First-principles data

Calculations on 1T-titanium disulfide with r2SCAN-L yield a heat of formation of -1.47 eV atom⁻¹. When it is measured, the formation enthalpy is -400.8 kJ/mol (298.15 K).

Calculations on franklinite (zinc ferrite) (on the r2SCAN+U structure) with B3LYP yield a calculated E_gap of 2.75 eV. As measured, ZnFe2O4 (Fd-3m) has a band gap of 1.9 eV (spinel).

Calculations on C15 MgCu2 with PET-OMat, Reuss's bound at 300 K, on a structure that the potential relaxed and DFT didn't yield a bulk elastic modulus of 84 GPa. Measurements on MgCu2 (Fd-3m) find a bulk modulus of 87.99 GPa (298 K, adiabatic).

Calculations on D022 TaAl3 (I4/mmm) with r2SCAN+rVV10 yield an energy of cohesion of 5.25 eV atom⁻¹. As measured, it has a cohesive energy of 4.79 eV per atom (DO22, derived from heat of formation).

Calculations on BaY2ZnO5 (Pnma) with revPBE yield a static k value of 25.9. When BaY2ZnO5 (Pnma) is measured, the static permittivity is 15.4 (ceramic, at 10 GHz).

With HSEsol, we obtain for LiTi2O4 spinel a magnetic moment per atom of 0.14 μ_B/atom.

With DFT-PBEsol, we obtain for monoclinic CuHg(SeO3)2 (P2_1/c) a mean atomic volume of 14.7 A^3/atom. Experiment gives it a volume of 14.51 Å³/atom (293 K, diffraction).

With hybrid DFT (HSE06), we obtain for orthorhombic titanium oxybromide (Pmmn) a cell length a of 3.514 Å, a b of 3.775 Å and a cell length c of 9.498 Å. When it is measured, a = 3.485 Å (short in-plane axis, on the paper's own axes).

With revPBE, we obtain for orthorhombic LaNi (Cmcm) a cell length a of 3.894 Å, a b of 11.028 Å and a cell length c of 4.414 Å. In experiments on it, a = 3.907, b = 10.81, c = 4.396 Å (on the paper's own axes).

With LAK, we obtain for CaB6 (Pm-3m) a bulk elastic modulus of 155 GPa. In the lab, it shows a bulk modulus of 170 GPa (powder, synchrotron XRD in a diamond anvil cell at room temperature).

Calculations on cubic ruthenium diselenide (Pa-3) with r2SCAN+rVV10 yield a mean atomic volume of 17.6 A^3/atom. Experiment gives RuSe2 (Pa-3) a volume of 17.42 Å³/atom (diffraction).

Calculations on cyanospinel potassium tetracyanomercurate with DFT (r2SCAN) yield an elastic stiffness constant C33 of 22.3 GPa, an elastic stiffness constant C44 of 2.1 GPa and an elastic stiffness constant C66 of 2.1 GPa.

Calculations on YPtSb (F-43m) with BEEF-vdW yield a mean atomic volume of 24.6 A^3/atom. As measured, it has a volume of 23.05 Å³/atom (diffraction).

Calculations on chalcopyrite zinc germanium phosphide with r2SCAN-L (remark: without LO-TO splitting) yield a top zone-centre optical mode of 386 1/cm. In the lab, ZnGeP2 (I-42d) shows a highest zone-centre phonon of 399 cm⁻¹ (optical phonon spectroscopy).

With r2SCAN+rVV10, corrected for spin-orbit coupling, we obtain for monoclinic KYbSiS4 (P2_1) a heat of formation of -1.53 eV atom⁻¹.

With AM05, we obtain for chalcopyrite zinc tin arsenide (I-42d) a P-wave velocity of 4.31 km s⁻¹, a shear sound velocity of 2.45 km s⁻¹ and a T_Debye of 274 K. Experimentally, ZnSnAs2 (I-42d) has a transverse speed of sound of 2.49 km/s and a Debye temperature of 270 K (from elastic constants).

Calculations on monoclinic Zn2MoO4(TeO3) (P2_1) with r2SCAN+rVV10 yield a heat of formation of -1.72 eV atom⁻¹.

With revPBE+D3, we obtain for B1 strontium oxide a bulk elastic modulus of 87 GPa. Experimentally, it has a bulk modulus of 86.7 GPa (rocksalt).

With G0W0 from HSE06, we obtain for Ba3Zr2S7 (P42/mnm) (on the r2SCAN+rVV10 structure) a calculated E_gap of 2.01 eV. Measurements on Ba3Zr2S7 (P42/mnm) find a band gap of 1.28 eV (single crystal, 295 K, photoluminescence peak).

Calculations on Cr2AlC MAX phase (P63/mmc) with rVV10 (remark: in its own antiferromagnetic order) yield a magnetic moment per atom of 0.00 μ_B/atom.

Calculations on rock-salt BaS (Fm-3m) with HSE06+D3 yield an orientation-averaged shear modulus G of 27.5 GPa, an effective isotropic Young modulus Y of 69.6 GPa, a polycrystalline Poisson's ratio ν of 0.263, an elastic stiffness constant C11 of 114 GPa, an elastic stiffness constant C12 of 16.2 GPa and an elastic stiffness constant C13 of 16.2 GPa.

With BLYP, we obtain for L21 Ni2HfSn a P-wave velocity of 4.13 km s⁻¹, a shear sound velocity of 1.82 km s⁻¹ and a T_Debye of 237 K. In experiments on it, the Debye temperature is 280 K (calorimetric, low-temperature specific heat).

With DFT-PBE, we obtain for orthorhombic thallium selenate (Pnma) (remark: it relaxed far from the starting structure) a heat of formation of -0.83 eV atom⁻¹. Experimentally, it has a formation enthalpy of -151 kcal/mol, or -0.935 eV/atom (298 K).

With RPA, we obtain for antifluorite rubidium monoxide (on the r2SCAN+rVV10 structure) a heat of formation of -1.13 eV atom⁻¹. As measured, Rb2O (Fm-3m) has a formation enthalpy of -78.9 kcal/mol (marked doubtful in source).

With r2SCAN+D3, we obtain for Mn3Al2Si3O12 garnet (remark: D3 may have made this false) an elastic stiffness constant C33 of 316 GPa, an elastic stiffness constant C44 of 93.6 GPa and an elastic stiffness constant C66 of 93.6 GPa. In the lab, it shows a C44 of 95 GPa (295 K, Brillouin scattering).

Calculations on cubic strontium germanate with PBE+D3 yield a calculated E_gap of 0.07 eV. In experiments on it, the band gap is 2.8 eV (cubic perovskite).

With optB86b-vdW, we obtain for cubic nickel orthosilicate (Fd-3m) a m_spin(Ni) of 1.54 μ_B. As measured, Ni2SiO4 (Pnma) has an ordered moment of 2.08 μB (for Ni, 2 K, neutron powder diffraction).

Calculations on filled skutterudite PrFe4P12 with MS2 (remark: 4f moments left out) yield a magnetic moment per atom of 0.00 μ_B/atom.

Calculations on rock-salt lithium chloride with revPBE yield a calculated E_gap of 6.17 eV. Measurements on it find a band gap of 9.5 eV (rock-salt, approximate).

Calculations on huanzalaite (magnesium tungstate) (on the r2SCAN+D4 structure) with DFT (r2SCAN) yield a high-frequency dielectric constant of 4.11.

With DFT-PBE, we obtain for hexagonal Ba4Ge3S9Cl2 (P6_3) a calculated E_gap of 2.53 eV. In experiments on it, the band gap is 2.91 eV (hexagonal).

With revPBE+D3, we obtain for Heusler Co2MnSi (Fm-3m) a magnetic moment per atom of 1.25 μ_B/atom. In the lab, Co2MnSi (Fm-3m) shows a saturation moment per atom of 1.242 μB (L2_1 Heusler, 5 K, SQUID magnetometry).